First-principles data

According to PBEsol, BaSrZrNbO6 (No. 216) has a cell volume per atom of 13.8 Å³/atom. According to PBEsol, Mg2Mn2SeTe3 (P-4m2) (remark: not the ground state) has a bulk modulus B0 of 43 GPa. According to r²SCAN, MgCuAl (No. 74) (pressure: 10 GPa) (remark: without LO-TO splitting) has an ω_max(Γ) of 512 1/cm. According to optPBE-vdW, Fe3Se (No. 63) (remark: doubtful: it relaxed to a cell whose proportions differ from the given one's by over 8%) has a cell volume per atom of 13.9 Å³/atom. At the WC level, ordered Ba3In0.5Ga0.5O5 (No. 121) shows a density of states within about 0.4 eV of the Fermi energy of 1.031 states/eV per atom. According to HSE06, YSc2In2N5 (Cm) (+1.5% biaxial strain in the (001) plane) has a calculated VBM–CBM gap of 2.28 eV. According to r²SCAN, MnNi2 (No. 12) (remark: not the ground state) has a cell volume per atom of 11.6 Å³/atom. At the PET-OMat-S (machine-learned potential) level, ordered In0.5Al1.5BAs3 (No. 156) shows a bulk modulus B0 of 72 GPa. At the PBEsol level, Cd2SnS2Te (No. 156) shows a hole eff. mass (directional harmonic avg.) of 0.282 m₀. According to r²SCAN, BaMgAg2Ga (No. 44) has a density of states within about 0.2 eV of the Fermi energy of 0.555 states/eV per atom. At the TPSS level, ZrP2O6F2 (P-3m1) (remark: doubtful: it includes the strain energy of another functional's geometry) shows a formation energy per atom of -2.74 eV/atom. According to r²SCAN, ordered HfS0.5Se1.5 (No. 2) (lattice parameters set to Ti2SSe3 values) has a calculated VBM–CBM gap of 0.00 eV. Measurements on unstrained HfS0.5Se1.5 (alloy, P-3m1) find a band gap of 1.35 eV (300 K, optical absorption edge). According to HSE06+D3(BJ), Cu2TiSnO6 (Pmm2) (remark: not the ground state) has a cell volume per atom of 11.6 Å³/atom. According to r²SCAN, Rb4SiCN4 (No. 12) (remark: doubtful) has a hole eff. mass (directional harmonic avg.) of 3.524 m₀. At the SevenNet-0 (machine-learned potential) level, ordered Y2Mg0.5Zn0.5 (No. 123) shows a formation energy per atom of -0.15 eV/atom. According to PET-OMAD-S (machine-learned potential), Cu6AuAl (No. 187) has an elastic modulus C44 of 39.16 GPa, a Poisson's ratio (Hill) of 0.359, an isotropic aggregate VP of 4.539 km s⁻¹, a transverse elastic wave velocity in the polycrystal of 2.131 km s⁻¹ and an elastic Debye temperature θD of 308.0 K. According to OFR2, ordered Sn0.25Si0.25Ge0.5 (No. 6) (+2% uniaxial strain parallel to [010]) has a cell volume per atom of 24.8 Å³/atom. According to LDA, ZrTiSi (No. 139) (ε_biax = +1.2% in the (001) plane) has a cell volume per atom of 16.9 Å³/atom. At the r²SCAN level, Al5P3NSb (No. 160) shows a cell volume per atom of 19.9 Å³/atom. At the r²SCAN level, Mg2BeCdS4 (R3m) shows a formation energy per atom of -1.26 eV/atom. According to PBEsol, Lu2PdAg (No. 123) (remark: doubtful) has a mean carrier speed at the Fermi energy of 5.591 10⁵ m/s. According to LDA, HfIrRhNi (No. 47) has a density of states within about 0.2 eV of the Fermi energy of 0.874 states/eV per atom and a mean carrier speed at the Fermi energy of 3.616 10⁵ m/s. According to GAM, RbNaSe (No. 129) has a cell volume per atom of 33.0 Å³/atom. According to rVV10, AgAuCl4 (C2/c) (-1% biaxial strain in the (001) plane) has a cell volume per atom of 24.3 Å³/atom. In experiments on unstrained AgAuCl4 (C2/c), the volume is 24.88 Å³/atom (diffraction).